Simulation summary

| Crystal | Space group | System | experiment | Theory | Remark | Result |
|---|---|---|---|---|---|---|
| Sb₄Te₃ | R3̄m | Be_Sb (6-fold site), substituted fraction x = 1/16 | - | r2SCAN | - | substitution energy E_sub -0.06 eV |
| Ag₃AuSn₂S₄Te₂ | P1 | - | - | PET-OMAD-S+D3(BJ) (machine-learned potential) | - | B0 35 GPa |
| (311) L12 NbRu₃ surface | Pm3̄m | 7.0 Å thin film | - | r2SCAN | - | E_surf 2.88 J/m^2 |
| (110) orthorhombic barium vanadium sulfide surface | - | 17.2 Å thin film | - | HISS | doubtful | valence band maximum below the vacuum level 4.70 eV |
| sodium manganese pyrophosphate (Na₂MnP₂O₇) | P1̄ | Ag_Na (5-fold site), substituted fraction x = 1/8 | - | r2SCAN | - | net spin magnetisation per cell 20 Bohr magnetons; largest single-site spin moment (m_max) 4.416 Bohr magnetons |
| (001) ordered Hf₀.₄Zr₀.₆N surface | I4/mmm | 11.3 Å thin film | - | r2SCAN | - | average nearest-neighbour interatomic distance 2.222 Å; distance between the top and bottom atomic planes of the slab 9.285 Å; shortest interatomic distance 2.132 Å |
| lithium oxide (Li₂O) | P4₂/mnm | - | Li2O (Fm-3m): volume 8.22 Å³/atom (diffraction) | HSE06 | - | volume 9.3 A^3/atom |
| Ca₂MnBr₆ | - | isolated sheet | - | LDA | - | E_vac − E_CBM 4.72 eV |
| ordered Ba₁.₅Sr₀.₅Cu₂O₃ | P1 | - | - | r2SCAN | - | volume 20.4 A^3/atom |
| (110) RuCoGa₂ surface | Fm3̄m | 6.2 Å thin film | - | PBEsol | - | workfunction 4.84 eV |
| ordered W₀.₅Mo₀.₅Ru₂Ir | Amm2 | - | - | r2SCAN | - | unit-cell parameter a 4.354 Å; cell parameter along the b axis 5.465 Å; unit cell dimension c 9.493 Å |
| Ga₄AlN₂As₃ | R3m | neutral V_N (next to 4 Ga), 30-atom cell, μi = μi(pure element) | - | HSE06 | doubtful: it includes the strain energy of another functional's geometry | E_form 0.94 eV |
| ordered Mg₀.₅Hg₀.₅Te | Pmn2₁ | Ag_Hg, substituted fraction x = 1/8 | - | TM | doubtful: it includes the strain energy of another functional's geometry | substitution energy E_sub 0.83 eV |
| In4Ga3P6As | Imm2 | Sb substituting for P (site 6 of 6), 1 in 12 | - | r²SCAN+SOC | - | calculated widest gap in the density of states around EF 0.832 eV; calculated energy of the lowest unoccupied state relative to the highest occupied state 0.832 eV |
| ullmannite-type IrBiTe | - | - | - | HSE06 | doubtful: it includes the strain energy of another functional's geometry | enthalpy of formation -0.40 eV atom⁻¹ |
| ordered SnSi₂.₅Ge₀.₅C | Cm | - | - | r2SCAN | - | density ρ 4.403 g/cm³; average nearest-neighbour interatomic distance 2.122 Å; unit-cell parameter a 13.16 Å; cell parameter along the b axis 3.238 Å; unit cell dimension c 9.877 Å; β angle of the conventional unit cell 121.7 degrees |